Computed values

When CaAl2O4 (P2_1/m, monoclinic) is calculated with r2SCAN, of the electrons alone, at long wavelengths, the birefringence is 0.020 and the real part of the refractive index is 1.756. As measured, CaAl2O4 (P21/c) has a size of the birefringence of 0.02 (single crystal, at 589 nm) and a refractive index of 1.643 (at 589 nm). We ran r2SCAN with the RPA's correction on a neutral C vacancy in rock-salt TiC (Fm-3m) and found that its formation energy of a neutral C vacancy including the random phase approximation correction is 0.70 eV. When interstitial F in Sr2SnO4 (Cmce) is calculated with the study of a defect (r2SCAN, against HSE06's band edges, with one trapped carrier's self-interaction removed), the defect formation energy for a midgap Fermi level, minimized over the allowed atomic chemical potentials is 1.16 eV and the energy to form the interstitial from its elemental reservoir at a mid-gap Fermi level is -2.71 eV. We ran r²SCAN on PrAg3Te3 (R-3, rhombohedral) and found that its E_f is -0.69 eV per atom. We ran HSE06 on y-Y2Si2O7 and found that its cell volume per atom is 12.9 Å^3/atom. In the lab, it shows a volume of 12.79 Å³/atom (diffraction). We ran r2SCAN+rVV10 on the (010) surface of NaPaO3 (Pnma) and found that its surface energy per unit area is 1.23 J/m². We ran HSE06 with spin-orbit coupling where it matters, at 300 K on La3Ga5ZrO14 (P321) and found that its HSE06 electron DOS mass is 0.44 m0. We ran r²SCAN on AgMg2AlTe4 (I-42m, tetragonal) and found that its clamped-ion permittivity ε∞ computed with the r2SCAN functional is 6.06. We ran r²SCAN on FeCoSn4 (I422, tetragonal) and found that its highest magnetic moment on any atom is 2.54 Bohr magnetons, its saturation magnetisation μ_0M_s is 0.00 T, its unsigned degree of spin polarisation at EF is 0.00 % and its energy of the lowest non-ferromagnetic order relative to the ferromagnetic state is -7 meV per magnetic atom. We ran r²SCAN on NdIr3B2 (P6/mmm, hexagonal) (remark: 4f moments left out) and found that its net magnetic moment μ is 0.00 μ_B/atom. We ran r2SCAN+rVV10 on B_i in AgIn3P2Te2 (P-4m2, tetragonal) (remark: with the framework broken) and found that its binding energy of an extra boron atom to the host lattice is -3.13 eV. When the (101) surface of Zr3TiMo8O32 (C2, monoclinic) is calculated with r²SCAN, the surface energy per unit area is 0.65 J/m². We ran r²SCAN on CaIrSn (Pnma, orthorhombic) and found that its density ρ is 8.94 g/cc, its decomposition energy ΔEd (compound minus competing phases) is 1 meV per atom, its cohesive energy (E_coh) is 4.78 eV per atom and its electronic DOS g(EF) is 0.52 per eV per atom. We ran the study of doping limits (r2SCAN+rVV10, against HSE06's band edges) on Tl2SrTe2 (R-3m, rhombohedral) and found that its n-type doping limit (E_CBM − EF) is 1.11 eV, its p-type Fermi-level pinning energy above the valence-band maximum is -0.96 eV and its lesser of the p-type doping limit above EV and the n-type doping limit below EC is -0.96 eV. We ran r²SCAN on GdCdIn2 (Cmcm, orthorhombic) and found that its E_f is -0.44 eV per atom. We ran a hydrogen-like model (on r2SCAN's band mass) on Na_i in delafossite CuAlO2 (R-3m, rhombohedral) (remark: a hydrogen-like estimate) and found that its EC − ED is 0.12 eV and its deepest defect level measured from the nearest band edge is 0.12 eV. When La2CoC (Immm, orthorhombic) is calculated with r2SCAN+rVV10, the net magnetic moment μ is 0.00 μ_B/atom. When BaAu2SiSe4 (C222_1, orthorhombic) is calculated with r2SCAN+rVV10, the density ρ is 6.82 g/cc, the decomposition energy ΔEd (compound minus competing phases) is 13 meV per atom and the cohesive energy (E_coh) is 4.02 eV per atom. We ran r²SCAN on FeCoNi3 (P4/mmm, tetragonal) and found that its G is 102 GPa and its Young's modulus of elasticity is 263 GPa. When Sr7Cu8MnO16 (I-4m2, tetragonal) is calculated with r2SCAN+U, the G is 58 GPa and the Young's modulus of elasticity is 149 GPa. When the (100) surface of Ti5O2 (C2/c, monoclinic) is calculated with r²SCAN, the surface energy per unit area is 2.08 J/m². When Hg4Te3Se (P-43m, cubic) is calculated with r2SCAN+rVV10, the cell volume per atom is 33.3 Å^3/atom. We ran r²SCAN on the (02-21) surface of Hf2ZrFe9 (R-3m, rhombohedral) and found that its surface energy per unit area is 2.45 J/m². We ran r²SCAN on the (10-11) surface of LaGa2 (P6/mmm, hexagonal) and found that its work function Φ is 3.63 eV. We ran r²SCAN on Ti7SiO16 (Pc) and found that its density ρ is 4.33 g/cc, its decomposition energy ΔEd (compound minus competing phases) is 50 meV per atom and its cohesive energy (E_coh) is 6.69 eV per atom. When TbCu2Ga2 (P4/nmm) is calculated with r²SCAN, the bulk modulus K is 106 GPa. We ran HSE06 on Y16CrSe15S16 (Cm, monoclinic) and found that its calculated electronic band gap is 0.00 eV. When C6H5N3 (Pna2_1, orthorhombic) is calculated with r²SCAN, the density ρ is 1.32 g/cc, the decomposition energy ΔEd (compound minus competing phases) is 175 meV per atom and the cohesive energy (E_coh) is 5.12 eV per atom. When the (101) surface of Fe3Ni6Zn (P21/m) is calculated with r²SCAN, the work function Φ is 4.30 eV. When HgIn2Se2 (R-3m, rhombohedral) is calculated with vdW-DF3-opt2, the E_f is -0.35 eV per atom. When Sr2Cu2CoO2S2 (I4/mmm) is calculated with r2SCAN+rVV10, the energy separation to the next conduction band at the CBM is 0.13 eV, the minimum splitting between the top two valence bands near the VBM is 0.00 eV, the minimum eigenvalue of the hole effective-mass tensor is 1.56 m0, the magnitude of the exchange splitting of the valence band edge is 0.00 eV and the splitting between the top two valence bands at the VBM is 0.24 eV. We ran r²SCAN on the (011) surface of BaSr7Cu16Si8Se32 (I222, orthorhombic) and found that its surface energy per unit area is 0.39 J/m².